| formula | space group | case | functional | remark | result | experimental value |
|---|---|---|---|---|---|---|
| Cd4HgSTe4 | R3m | - | r²SCAN | - | computed largest spacing between adjacent energy levels near the Fermi level 0.343 eV; computed E$_{LUMO}$ − E$_{HOMO}$ 0.343 eV | - |
| Pb$_{5}$S$_{5}$SeSn | P3m1, trigonal | point defect Bi$_{\mathrm{Sn}}$, 1 out of 4 | r²SCAN+rVV10 | - | computed largest spacing between adjacent energy levels near the Fermi level 0.371 eV; computed E$_{LUMO}$ − E$_{HOMO}$ 0.000 eV | - |
| Mg2Zn3Se2Te3 | Cm | Cu substituting for Zn (site 1 of 3), 1 in 9 | PBEsol+D3 | - | computed largest spacing between adjacent energy levels near the Fermi level 0.580 eV; computed E$_{LUMO}$ − E$_{HOMO}$ 0.000 eV | - |
| zinc-blende InSb | F-43m | Mo substituting for In, 1 in 16 | HSE06 | doubtful: the k-mesh, or the interpolation on it, may be too coarse | computed largest spacing between adjacent energy levels near the Fermi level 0.392 eV; M$_{tot}$ per cell 3 μ_B; largest on-site spin moment 1.848 μ_B | undoped InSb (sphalerite, F-43m): band gap = 0.18 eV (at Γ) |
| BaO$_{3}$Sn$_{2}$ | C2/c, monoclinic | point defect As$_{\mathrm{O}}$ (site 2 of 2), 1 out of 18 | HSE06 | - | computed largest spacing between adjacent energy levels near the Fermi level 0.743 eV; computed E$_{LUMO}$ − E$_{HOMO}$ 0.380 eV; M$_{tot}$ per cell 1 μ_B; largest on-site spin moment 0.238 μ_B | - |
| Sr5Ca3Si4 | Pm | - | HSE06 | - | computed largest spacing between adjacent energy levels near the Fermi level 0.849 eV; computed E$_{LUMO}$ − E$_{HOMO}$ 0.849 eV | - |
| GeSe$_{2}$ | I$\bar{4}$2d, tetragonal | point defect Te$_{\mathrm{Ge}}$, 1 out of 16 | r²SCAN+D3(BJ)-ATM | - | computed largest spacing between adjacent energy levels near the Fermi level 1.442 eV; computed E$_{LUMO}$ − E$_{HOMO}$ 1.442 eV | undoped GeSe2 (P21/c): band gap = 2.74 eV (at an unstated temperature) |
| Cd$_{4}$S$_{5}$Zn | I$\bar{4}$, tetragonal | point defect As$_{\mathrm{S}}$ (next to 4 Cd), 1 out of 15 | HSE06 | - | computed largest spacing between adjacent energy levels near the Fermi level 1.036 eV; computed E$_{LUMO}$ − E$_{HOMO}$ 0.574 eV; M$_{tot}$ per cell 1 μ_B; largest on-site spin moment 0.304 μ_B | - |
| Bi$_{2}$OS$_{2}$ | Ibam, orthorhombic | - | r²SCAN+rVV10 | - | computed largest spacing between adjacent energy levels near the Fermi level 1.525 eV; computed E$_{LUMO}$ − E$_{HOMO}$ 1.525 eV | Bi2OS2 (tetragonal layered, CeOBiS2 type, P4/nmm): band gap = 0.99 eV (powder, diffuse reflectance) |
| Al$_{2}$InN$_{4}$Sc | Pmm2, orthorhombic | point defect Pb$_{\mathrm{Al}}$ (site 1 of 2), 1 out of 8 | HSE06 | - | computed largest spacing between adjacent energy levels near the Fermi level 0.724 eV; computed E$_{LUMO}$ − E$_{HOMO}$ 0.000 eV | - |
| Co$_{2}$S$_{25}$ | P1, triclinic | distant pair | HSE06 | - | computed largest spacing between adjacent energy levels near the Fermi level 0.640 eV; computed E$_{LUMO}$ − E$_{HOMO}$ 0.640 eV; M$_{tot}$ per cell 2 μ_B; largest on-site spin moment 1.774 μ_B | - |
| Cd$_{4}$S$_{3}$Te | Pm, monoclinic | point defect In$_{\mathrm{Cd}}$ (site 2 of 4), 1 out of 16 | r²SCAN | - | computed largest spacing between adjacent energy levels near the Fermi level 0.571 eV; computed E$_{LUMO}$ − E$_{HOMO}$ 0.000 eV | - |
| AlBGaN$_{3}$ | Cmc2$_{1}$, orthorhombic | - | r²SCAN | - | computed largest spacing between adjacent energy levels near the Fermi level 4.105 eV; computed E$_{LUMO}$ − E$_{HOMO}$ 4.105 eV | - |
| Bi$_{3}$O$_{7}$Ta | C222$_{1}$, orthorhombic | - | RS-DDH | - | computed largest spacing between adjacent energy levels near the Fermi level 3.566 eV; computed E$_{LUMO}$ − E$_{HOMO}$ 3.566 eV | - |
| C$_{3}$NH$_{5}$Br | - | ultrathin sheet | HSE06 | - | computed largest spacing between adjacent energy levels near the Fermi level 5.057 eV; computed E$_{LUMO}$ − E$_{HOMO}$ 5.057 eV | - |
| CaMnF5 | C2/c | Sn substituting for Mn, 1 in 4 | r²SCAN+rVV10 | not the ground state | computed largest spacing between adjacent energy levels near the Fermi level 1.561 eV; computed E$_{LUMO}$ − E$_{HOMO}$ 0.000 eV | - |